First-principles data

Task: estimate the RPBE result for GaAlO3 (No. 161) (remark: doubtful: it includes the strain energy of another functional's geometry).
Answer: ΔEf -2.22 eV atom⁻¹

Task: estimate the MACE-MPA-0 (machine-learned potential) result for BaSrPb2O6 (Fm-3m).
Answer: ΔEf -1.80 eV atom⁻¹

Task: estimate the r²SCAN result for GaAlN2 (No. 31).
Answer: ΔEf -1.14 eV atom⁻¹

Task: estimate the PET-OMat-S (machine-learned potential) result for TiWSi4 (No. 22).
Answer: ΔEf -0.45 eV atom⁻¹

Q: What does optB88-vdW give for WReSe2Te2 (No. 156)?
A: The ΔEf is -0.02 eV atom⁻¹.

Task: estimate the GGA-PBE result for MgCdGa4O8 (No. 216).
Answer: ΔEf -1.87 eV atom⁻¹

Q: What does GGA-PBEsol give for Ag2SeBr6 (No. 225)?
A: The ΔEf is -0.08 eV atom⁻¹.

Q: What does revPBE+D3 give for alpha-PbO2-type GeO2?
A: The ΔEf is -1.45 eV atom⁻¹.
In experiments on GeO2 (phase not stated), the formation enthalpy is -551 kJ/mol (298 K).

Task: estimate the LDA result for Fe3Pt2Ni5 (C2/m) (remark: doubtful: it includes the strain energy of another functional's geometry).
Answer: ΔEf 0.01 eV atom⁻¹

Task: estimate the AM05 result for rock-salt TaC (Fm-3m).
Answer: ΔEf -0.71 eV atom⁻¹
As measured, TaC (Fm-3m) has a formation enthalpy of -144.1 kJ/mol (compiled thermochemical value).

Task: estimate the LDA result for B2NAs (No. 187).
Answer: ΔEf 0.55 eV atom⁻¹

Task: estimate the r²SCAN result for Hf3GeO8 (Pmm2) (remark: doubtful: it includes the strain energy of another functional's geometry).
Answer: ΔEf -3.26 eV atom⁻¹